Calculated properties

Hf2SSeTe2 (P3m1)
functional: DFT (PBE)
calculated band gap: 0.00 eV

LaYO3 (lanthanum yttriate) (P3m1), 1 + 1 superlattice
functional: GW (G₀W₀@PBEsol)
calculated band gap: 5.71 eV

Li2O3Se (Cc)
functional: HSE06@PBE
calculated band gap: 5.01 eV

GeSnTe2 (Cm)
functional: hybrid DFT (HSE06)
calculated band gap: 0.58 eV

MoSeS (molybdenum sulfoselenide) (Pm), 1 + 1 superlattice
functional: r²SCAN+rVV10
calculated band gap: 0.78 eV
lab value: MoSeS (P3m1): optical gap = 1.78 eV (film, 1 layer, 0 K, photoluminescence of the neutral exciton)

Li6O2BrCl (P4/mmm), 2 + 2 superlattice
functional: DFT (PBEsol)
calculated band gap: 4.49 eV

Be2CoFe2NiSi2 (P-4m2), 2 + 2 superlattice
functional: revPBE
calculated band gap: 0.00 eV

Cu3NRh (Pm-3m)
functional: DFT-LDA
calculated band gap: 0.00 eV

CoCuFe4Ni2 (P4/mmm), 2 + 2 superlattice
functional: DFT (PBE)
calculated band gap: 0.00 eV

S3TeW2 (P3m1)
functional: DFT (PBEsol)
calculated band gap: 0.49 eV

Mg6SSe5 (Cm)
functional: HSE06@PBE
calculated band gap: 3.67 eV

AlAg (Pmma), 3 + 3 superlattice
functional: DFT (PBEsol)
calculated band gap: 0.00 eV

HfN2W (P-6m2)
functional: revPBE
calculated band gap: 0.00 eV

AlAsGaP (Pmm2), 1 + 1 superlattice
functional: HSE06@PBE
calculated band gap: 1.88 eV

CaCl2 (calcium dichloride) (Fm-3m)
functional: HSE06@PBE
calculated band gap: 6.39 eV
lab value: CaCl2 (Pnnm): band gap = 10.5 eV (single crystal, XPS and quantum yield)

wurtzite CdTe (P63mc)
functional: HSE06@PBE
calculated band gap: 1.29 eV
lab value: CdTe (P63mc): band gap = 1.47 eV (film, UV-Vis absorption)

Cd4S2TeSe (Pm), 1 + 1 superlattice
functional: WC
calculated band gap: 0.21 eV

Al2AsGa2P3 (Amm2), 1 + 1 superlattice
functional: AM05
calculated band gap: 1.37 eV

WS2 (tungsten(IV) sulfide), ultrathin sheet, two layers, turned 180°, S over S
functional: r²SCAN+rVV10+SOC
calculated band gap: 1.68 eV

stannite copper manganese tin selenide (I-42m)
functional: DFT (PBE)
calculated band gap: 0.00 eV
lab value: Cu2MnSnSe4 (kesterite, I-4): band gap = 0.88 eV (direct)

Heusler LiAg2Sn (Fm-3m)
functional: RPBE
calculated band gap: 0.00 eV

GePdPtSi (Pm), 2 + 2 superlattice
functional: DFT (PBE)
calculated band gap: 0.00 eV

IPZn2 (R3m)
functional: PBE0@PBE
calculated band gap: 2.49 eV

SeTeW, ultrathin sheet, two layers, turned 180°, Se over Te
functional: RPBE
calculated band gap: 0.86 eV

S6SeSn4Te (C2), 1 + 1 superlattice
functional: HSE06@PBE
calculated band gap: 2.35 eV

InS (indium(II) sulfide), ultrathin sheet, two layers, parallel, S over In
functional: PBEsol+D3(BJ)
calculated band gap: 1.28 eV

CaMgCd2Cl8 (P2/m), 1 + 1 superlattice
functional: DFT (r2SCAN)
calculated band gap: 4.33 eV

GeSe (germanium(II) selenide), ultrathin sheet, two layers, parallel, Ge over Ge
functional: HSE06@PBE
calculated band gap: 1.75 eV

AgAuCo2Fe4 (Pmmm), 1 + 1 superlattice
functional: DFT-LDA
calculated band gap: 0.00 eV

antifluorite sodium monoxide
functional: DFT (r2SCAN)
calculated band gap: 2.68 eV

Heusler Co2MnSb (Fm-3m)
functional: DFT (PBEsol)
calculated band gap: 0.00 eV

SnS2 (stannic sulfide), ultrathin sheet, two layers, parallel, S over Sn
functional: PBEsol+D3(BJ)
calculated band gap: 1.29 eV